First-principles data

LiCa2AgAs2 (space group Pmc2_1) by r2SCAN meta-GGA => net magnetic moment μ 0.00 μB per atom
ilmenite nickel titanium oxide by r²SCAN+U => mean atomic volume 10.3 Å³ per atom [experiment: volume = 10.11 Å³/atom (diffraction)]